Calculated properties

* monoclinic intermetallic TaWMo<sub>6</sub> (space group #6), (001) biaxial strain, ε = +0.5%: AM05 density of states within about 0.2 eV of the Fermi energy 0.540 states/eV per atom
* cubic intermetallic InPtAgGa (space group #216): revPBE+SOC (remark: doubtful) density of states within about 0.2 eV of the Fermi energy 0.291 states/eV per atom
* orthorhombic PbSiCSn (space group #25): rev-vdW-DF2 density of states within about 0.2 eV of the Fermi energy 0.268 states/eV per atom, mean carrier speed at the Fermi energy 8.807 10⁵ m/s
* γ-Cu<sub>3</sub>Sn (space group #225): PBEsol density of states within about 0.2 eV of the Fermi energy 0.211 states/eV per atom, mean carrier speed at the Fermi energy 12.42 10⁵ m/s
* monoclinic intermetallic NiAl<sub>3</sub> (space group #12): PBE density of states within about 0.2 eV of the Fermi energy 0.463 states/eV per atom
* orthorhombic intermetallic NbMoRuCo (space group #47), (100) biaxial strain, ε = +0.5%: PBE density of states within about 0.2 eV of the Fermi energy 1.055 states/eV per atom, mean carrier speed at the Fermi energy 4.493 10⁵ m/s
* hexagonal FeAs (iron arsenide) (space group #194): PBEsol (remark: not the ground state) density of states within about 0.2 eV of the Fermi energy 0.973 states/eV per atom, mean carrier speed at the Fermi energy 3.022 10⁵ m/s, spin polarization near E<sub>F</sub> -36.81 %, maximum local spin moment 1.105 Bohr magnetons; vs observed: FeAs (MnP type, Pnma): ordered moment = 0.5 μB (for Fe, double helix magnetic order)
* NaCl-type ZnTe: PBE density of states within about 0.2 eV of the Fermi energy 0.510 states/eV per atom, mean carrier speed at the Fermi energy 6.232 10⁵ m/s
* rock-salt ZrN (space group Fm-3m): PBEsol density of states within about 0.2 eV of the Fermi energy 0.326 states/eV per atom, mean carrier speed at the Fermi energy 10.37 10⁵ m/s, G<sub>H</sub> 161.9 GPa, VRH Young's modulus 404.9 GPa, elastic constant C<sub>11</sub> 589.5 GPa, elastic constant C<sub>12</sub> 110.1 GPa; vs observed: shear modulus = 160 GPa, Young's modulus = 510 GPa (fcc), C11 = 471 GPa (295 K, neutron scattering), C12 = 88 GPa (rock salt)
* cubic intermetallic Ag<sub>2</sub>Y (space group #227), at the lattice parameters of Li<sub>2</sub>Y: r2SCAN density of states within about 0.2 eV of the Fermi energy 0.786 states/eV per atom, G<sub>H</sub> 12.66 GPa, VRH Young's modulus 34.38 GPa, elastic constant C<sub>11</sub> 60.38 GPa, elastic constant C<sub>12</sub> 30.21 GPa, elastic constant C<sub>44</sub> 11.26 GPa
* tetragonal WSi2 (space group I4/mmm), -0.5% biaxial strain in the (001) plane: PBEsol density of states within about 0.2 eV of the Fermi energy 0.086 states/eV per atom, elastic strain energy 1.098 meV per atom, mean biaxial stress (tension positive) -2.678 GPa
* tetragonal KAu<sub>2</sub>BN<sub>2</sub> (space group #139): PBEsol density of states within about 0.2 eV of the Fermi energy 0.352 states/eV per atom